monoclinic Sr₂GaSiN (space group No. 11); PBEsol; volume per atom: 22 Å³/atom
orthorhombic ScHfZr₂ (space group No. 62); r2SCAN; volume per atom: 23 Å³/atom
monoclinic Ba₂AlSnAs (space group No. 11); PBEsol; volume per atom: 35 Å³/atom
monoclinic Cu₂Ag₂TiTe₄ (space group No. 5); HSE06; volume per atom: 27 Å³/atom
tetragonal Fe₃Pt (space group No. 139); MEAM (force field); volume per atom: 13 Å³/atom [lab value: Fe3Pt (Pm-3m): volume = 12.97 Å³/atom (diffraction)]
orthorhombic Pt₄NiAl₂Co₃ (space group No. 38); EAM (force field); volume per atom: 13 Å³/atom
rhombohedral FrICl₂ (space group No. 166); HSE06; volume per atom: 39 Å³/atom
orthorhombic Cs₂Fe₄SbP₃ (space group No. 38); PET-OMat-S (machine-learned potential); volume per atom: 22 Å³/atom